Computed values

In experiments on ZrSiS (P4/nmm), the volume is 16.95 Å³/atom (diffraction).
Q: What does DFT-r2SCAN give for zirconium silicon sulfide (ZrSiS) [P4/nmm]?
A: The cell volume per atom is 17 A^3/atom.

Task: estimate the r2SCAN+U result for Li2VO3 [P-1].
Answer: largest atomic magnetic moment 0.77 μB, magnetisation μ0M 0.00 T and FM stabilisation energy against the most favourable competing order -6 meV per magnetic atom

Task: estimate the DFT-r2SCAN result for Hf6Ti7B16 [Imm2].
Answer: heat of formation -0.9 eV/atom

Task: estimate the DFT-r2SCAN result for Fe3ZnC [R-3m].
Answer: density ρ 7.18 g/cm^3, formation energy with respect to competing phases 97 meV/atom, crystal binding energy relative to isolated atoms 4.53 eV/atom and density of states at the Fermi level 0.34 per eV per atom

Task: estimate the r2SCAN+U result for manganese tetrafluoride (MnF4) [I4/mmm].
Answer: density ρ 3.78 g/cm^3

Task: estimate the r2SCAN+rVV10 result for Na4Ge2Te5 [P-1].
Answer: total magnetic moment per atom 0.0 μB per atom

Experiment gives As2O3 (P21/c) a formation enthalpy of -156.2 kcal/mol (claudetite, single crystal, 298 K).
Task: estimate the r2SCAN+rVV10 result for claudetite (As2O3) [P21/c].
Answer: heat of formation -1.3 eV/atom

Task: estimate the DFT-HSE06 result for InGeTe3 [R-3].
Answer: calculated bandgap 1.1 eV

Q: What does DFT-r2SCAN give for PbSn2F6 [P-1]?
A: The total magnetic moment per atom is 0.0 μB per atom.

Q: What does DFT-r2SCAN give for K5Na7O6 [P1]?
A: The cell volume per atom is 17 A^3/atom.

Q: What does DFT-r2SCAN give for NaBeH3 [Pna21]?
A: The density ρ is 1.15 g/cm^3, the formation energy with respect to competing phases is -19 meV/atom and the crystal binding energy relative to isolated atoms is 2.64 eV/atom.

Task: estimate the r2SCAN+U result for manganese tellurite (MnTeO3) [P63mc].
Answer: FM stabilisation energy against the most favourable competing order -38 meV per magnetic atom

Task: estimate the DFT-r2SCAN result for Cs3Mn2Fe4As6 [Fmmm].
Answer: largest atomic magnetic moment 3.89 μB, magnetisation μ0M 0.00 T, unsigned degree of spin polarisation at EF 0.0 % and FM stabilisation energy against the most favourable competing order -341 meV per magnetic atom

Q: What does DFT-r2SCAN give for UCr2B6 [Immm]?
A: The calculated bandgap is 0.0 eV.

Q: What does DFT-r2SCAN give for rubidium cobalt trichloride (RbCoCl3) [Pm-3m]?
A: The heat of formation is -1.5 eV/atom.

Q: What does DFT-r2SCAN give for KAg3HfS4 [P-43m]?
A: The cell volume per atom is 27 A^3/atom.